Calculated properties

| compound | symmetry | system | method | result | experiment |
|---|---|---|---|---|---|
| Sb4S3Se3 | Pm | +1% uniaxial strain along [010] | r²SCAN | calculated band gap E_g 1.06 eV | Sb4S3Se3 (alloy, Pnma): band gap 1.33 eV (nanostructure, optical absorption) |
| Ag₁₁CuSn₄ | #6 | under biaxial strain of -3% in the (001) plane | PBE | average volume per atom 18.8 Å3/atom | - |
| LaAlO3 | Imma | - | PBEsol | electron band mass 0.63 m_0 | - |
| moncheite (PtTe₂) | - | - | r2SCAN+rVV10 | density of states within about 0.2 eV of the Fermi energy 0.391 states/eV per atom; average electron speed at the Fermi level 5.524 10⁵ m/s | - |
| NiCu3 | R-3m | - | CHGNet 0.3.0 (machine-learned potential) | average volume per atom 11.5 Å3/atom | - |
| Li₂TaNbO₆ | #38 | under biaxial strain of +3% in the (100) plane | HSE06@PBE | calculated band gap E_g 5.44 eV | - |
| MgB2ZrO6 | R-3 | - | PBE | calculated band gap E_g 4.23 eV | - |
| LuAl₂BO₆ | #155 | - | PBEsol | mass per unit volume 5.966 g/cm³; mean nearest-neighbor separation 1.687 angstrom; unit cell dimension a 4.885 angstrom; unit-cell edge length c 13.56 angstrom; mean bond length between the Lu site and its 3 nearest neighbours 2.016 angstrom | - |
| AlAg | #221 | - | EAM (force field) | average volume per atom 17.9 Å3/atom | AlAg (R-3m): volume 17.18 Å³/atom (diffraction) |
| BaPb₂Zr₃O₉ | #38 | +1% strain applied along the [100] axis | PBEsol | longest Pb–X distance (X = first-shell neighbor) 2.355 angstrom; average transverse strain -0.242 % | - |
| Al₂SeTe₂ | #166 | - | PBE+D3(BJ) | density of states within about 0.2 eV of the Fermi energy 0.284 states/eV per atom | - |
| B20 RuSi | - | - | HSE06 | calculated band gap E_g 0.76 eV | band gap 0.26 eV (electrical transport) |
| tetragonal LiBO₂ | - | -0.5% strain applied along the [001] axis | GW (G₀W₀@PBE) | calculated band gap E_g 9.94 eV | unstrained LiBO2 (P21/c): optical gap 7.56 eV (vacuum-UV transmission cutoff) |
| Ni₃TeO₆ | #146 | ferromagnetically ordered | PBE | maximum spin magnetic moment on a single atom 1.690 μB | Ni3TeO6 (R3): ordered moment 1.93 μB (for Ni, taken as equal on the three Ni sites, at 1.5 K, by neutron diffraction, on a powder) |
| Pt4GeSi3 | P21/m | at 10 GPa | SevenNet-l3i5 (machine-learned potential) | average volume per atom 14.5 Å3/atom | - |
| KLaZrTiO6 | P2/m | at 3 GPa | HSE06 | calculated band gap E_g 3.61 eV | - |